First-principles data

1. hcp holmium: DFT (PBE) lattice constant a 3.602 Å, lattice constant c 5.591 Å; vs expt.: a = 3.58, c = 5.62 Å (hexagonal)
2. aragonite-type barium carbonate: revTPSS lattice constant a 6.483 Å, b 5.324 Å, lattice constant c 8.935 Å; vs expt.: a = 6.434, b = 5.316, c = 8.906 Å (diffraction, on the paper's own axes)
3. AuCl3 (space group P21/c): DFT (LDA) enthalpy of formation -0.46 eV atom⁻¹; vs expt.: formation enthalpy = -118 kJ/mol, or -0.306 eV/atom (monoclinic, 298.15 K)
4. tetragonal zirconium(IV) oxide: BLYP calculated smallest direct band-gap energy Eg,dir 4.11 eV; vs expt.: ZrO2 (tetragonal, P42/nmc): smallest direct gap = 5.87 eV (film, nanostructure, 5 nm layers in Al2O3 nanolaminate, Al2O3 absorption subtracted, optical transmission and reflection)
5. perovskite potassium zinc trifluoride (space group No. 221): PBE+D3 enthalpy of formation -2.58 eV atom⁻¹
6. tetragonal scheelite BiVO4 (space group I41/a): DFT (r2SCAN) volume 12.7 Å3/atom; vs expt.: BiVO4 (Pbcn): volume = 13.46 Å³/atom (diffraction)
7. tellurium(IV) chloride (space group No. 15): PBE+D3 lattice constant a 16.943 Å, b 10.543 Å, lattice constant c 15.126 Å, crystallographic angle β 116.75 degrees
8. wurtzite magnesium telluride: DFT (PBEsol) lattice constant a 4.562 Å, lattice constant c 7.410 Å; vs expt.: a = 4.53, c = 7.35 Å (wurtzite)
9. half-Heusler NiYSb: optB86b-vdW lattice constant a 6.312 Å; vs expt.: a = 6.312 Å (diffraction)
10. KInS2 (space group C2/c): vdW-DF3-opt2 volume 27.8 Å3/atom; vs expt.: volume = 27.91 Å³/atom (diffraction)
11. RbC8 (space group Fddd): revPBE longitudinal sound speed 8.46 km/s, shear sound velocity 5.16 km/s, ΘD 281 K; vs expt.: Debye temperature = 361.9 K (calorimetric, low-temperature calorimetry)
12. Ag2Gd (space group No. 139): LAK enthalpy of formation -0.13 eV atom⁻¹
13. claudetite (arsenious oxide) (space group No. 14): DFT (LDA) enthalpy of formation -1.42 eV atom⁻¹; vs expt.: formation enthalpy = -653 kJ/mol (monoclinic, 298 K)
14. cadmoselite (cadmium(II) selenide): DFT (PBEsol) enthalpy of formation -0.57 eV atom⁻¹; vs expt.: formation enthalpy = -143 kJ/mol (298 K, experimental value quoted from handbooks)
15. indium tribromide (space group No. 12): r2SCAN+D4 enthalpy of formation -1.02 eV atom⁻¹; vs expt.: formation enthalpy = -428.8 kJ/mol, or -1.111 eV per atom (at 298 K)
16. La3LuSe6 (space group Pnnm), on the r2SCAN+rVV10 structure: DD-r2SCANH with spin-orbit coupling calculated smallest direct band-gap energy Eg,dir 1.23 eV; vs expt.: band gap = 1.26 eV (powder, diffuse reflectance)
17. AlNdGe (space group No. 109): r2SCAN+rVV10 longitudinal sound speed 5.20 km/s, shear sound velocity 3.14 km/s, ΘD 367 K
18. rubidium hexafluorozirconate (space group No. 164): B3LYP lattice constant a 6.260 Å, lattice constant c 4.925 Å; vs expt.: a = 6.16, c = 4.82 Å (diffraction)
19. ilmenite NaBiO3 (space group R-3): r2SCAN+rVV10, corrected for spin-orbit coupling enthalpy of formation -1.24 eV atom⁻¹
20. cubic spinel cadmium dichromium tetraoxide: MS2 (remark: in its own antiferromagnetic order) magnetic moment per atom 0.00 μB/atom
21. BaSnS2 (space group P21/c): SCAN enthalpy of formation -1.50 eV atom⁻¹
22. Bi2I4O13 (space group P212121): BLYP enthalpy of formation -0.49 eV atom⁻¹
23. B1 rubidium chloride: DFT (r2SCAN) C33 40.3 GPa, C44 4.8 GPa, C66 4.8 GPa; vs expt.: C44 = 4.7 GPa (single crystal, 300 K)
24. Fe2LuO4 (space group No. 166): HSEsol volume 11.8 Å3/atom; vs expt.: volume = 12.34 Å³/atom (diffraction)